Calculated properties

rhombohedral potassium lanthanum sulfide (KLaS₂) (R3̄m) ((0001) biaxial strain, ε = +1.5%) was studied in DFT-LDA, where its average volume per atom equals 28 Å^3/atom. In experiments on unstrained KLaS2 (R-3m), the volume is 28.79 Å³/atom (300 K, diffraction).
Within PBE+D3, zinc-blende boron phosphide (F4̄3m) is found to have an average volume per atom of 12 Å^3/atom. Measurements on it find a volume of 11.77 Å³/atom (diffraction).
B2 MgTl was studied in DFT (PBEsol), where its average volume per atom equals 24 Å^3/atom. Experiment gives it a volume of 23.88 Å³/atom (diffraction).
Within DFT (PBE), trigonal BaCd₂P₂ (P3̄m1) is found to have an average volume per atom of 26 Å^3/atom.
Within DFT (PBEsol), T2-MgAl₂C₂ (P3̄m1) is found to have an average volume per atom of 11 Å^3/atom. In the lab, it shows a volume of 11.49 Å³/atom (298 K, diffraction).
InGaP2 (R-3m) was studied in DFT (PBE), where its average volume per atom equals 20 Å^3/atom.
tetragonal GaAlN₂ (P4/mmm) was studied in revPBE+D3(BJ), where its average volume per atom equals 9 Å^3/atom.
Within r2SCAN meta-GGA, molybdenum (Mo) is found to have an average volume per atom of 16 Å^3/atom. In the lab, it shows a volume of 15.58 Å³/atom (diffraction).
half-Heusler YNiSb ((001) biaxial strain, ε = +3.6%) was studied in DFT (PBEsol), where its average volume per atom equals 22 Å^3/atom. When unstrained YNiSb (F-43m) is measured, the volume is 20.96 Å³/atom (diffraction).
Within DFT (PBE), antifluorite sodium sulfide is found to have an average volume per atom of 24 Å^3/atom. As measured, it has a volume of 23.39 Å³/atom (diffraction).
rhombohedral AlZrC₂ (R3̄m) was studied in PET-OMat-S (machine-learned potential), where its average volume per atom equals 12 Å^3/atom.
Within DFT-LDA, trigonal SrGaGeH (P3m1) ((0001) biaxial strain, ε = +0.5%) is found to have an average volume per atom of 18 Å^3/atom.
Within RPBE, antiperovskite La₃InN (Pm3̄m) is found to have an average volume per atom of 28 Å^3/atom. As measured, it has a volume of 26.96 Å³/atom (diffraction).
Within DFT (PBE), cubic TiAl₂ (Fm3̄m) is found to have an average volume per atom of 20 Å^3/atom. In experiments on TiAl2 (Cmmm), the volume is 16.09 Å³/atom (diffraction).
rock-salt HfN (Fm-3m) was studied in DFT (PBE), where its average volume per atom equals 12 Å^3/atom. As measured, it has a volume of 11.53 Å³/atom (diffraction).
germanium (Ge) was studied in GFN1-xTB (tight binding), where its average volume per atom equals 24 Å^3/atom. Measurements on Ge (Fd-3m) find a volume of 22.63 Å³/atom (298 K, diffraction).
Within SevenNet-l3i5 (machine-learned potential), cubic PtCu₃ (Pm3̄m) ((111) biaxial strain, ε = +1.5%) is found to have an average volume per atom of 13 Å^3/atom.
Within PET-MAD-S 1.6 (machine-learned potential), cassiterite (tin dioxide) ((001) biaxial strain, ε = +0.75%) is found to have an average volume per atom of 12 Å^3/atom. In the lab, unstrained SnO2 (P42/mnm) shows a volume of 11.92 Å³/atom (diffraction).
trigonal TiSiC₂ (P3m1) (under uniaxial strain of -1% in the [11̄00] direction) was studied in DFT (PBEsol), where its average volume per atom equals 11 Å^3/atom.
tetragonal WTiC₂ (P4̄m2) was studied in SCAN, where its average volume per atom equals 13 Å^3/atom.
cubic calcium fluoride (CaF₂) (Fm3̄m) was studied in DFT-LDA, where its average volume per atom equals 13 Å^3/atom. Experimentally, it has a volume of 13.59 Å³/atom (298 K, diffraction).
1T-palladium ditelluride ((0001) biaxial strain, ε = +0.8%) was studied in DFT (PBEsol), where its average volume per atom equals 24 Å^3/atom. In experiments on unstrained PdTe2 (P-3m1), the volume is 23.90 Å³/atom (113 K, diffraction).
ZrTi2C3 (Immm) was studied in PET-OMAD-S (machine-learned potential), where its average volume per atom equals 11 Å^3/atom.
trigonal ScInGaN₃ (P3m1) was studied in DFT (PBEsol), where its average volume per atom equals 11 Å^3/atom.
Within DFT (PBEsol), ScAlN2 (P3m1) is found to have an average volume per atom of 12 Å^3/atom.
Within DFT (PBE), palladium (Pd) is found to have an average volume per atom of 15 Å^3/atom. In experiments on it, the volume is 14.71 Å³/atom (diffraction).
Within AM05, CaCu5-type YCu₅ is found to have an average volume per atom of 14 Å^3/atom. Experimentally, it has a volume of 14.76 Å³/atom (diffraction).
Within MS2, CaHg2 (P6/mmm) is found to have an average volume per atom of 25 Å^3/atom.
Within DFT (PBEsol), cubic WSi (Pm3̄m) is found to have an average volume per atom of 14 Å^3/atom.
Within GFN1-xTB (tight binding), zinc-blende GaP (F-43m) (at 0.5 GPa) is found to have an average volume per atom of 22 Å^3/atom. As measured, GaP (F-43m) at ambient pressure has a volume of 20.24 Å³/atom (diffraction).
rock-salt CaO (Fm-3m) (+2.4% biaxial strain in the (001) plane) was studied in DFT (PBE), where its average volume per atom equals 15 Å^3/atom. Experimentally, unstrained CaO (Fm-3m) has a volume of 13.91 Å³/atom (diffraction).
Within DFT (PBEsol), cadmium telluride (CdTe) is found to have an average volume per atom of 34 Å^3/atom. In the lab, CdTe (F-43m) shows a volume of 34.01 Å³/atom (diffraction).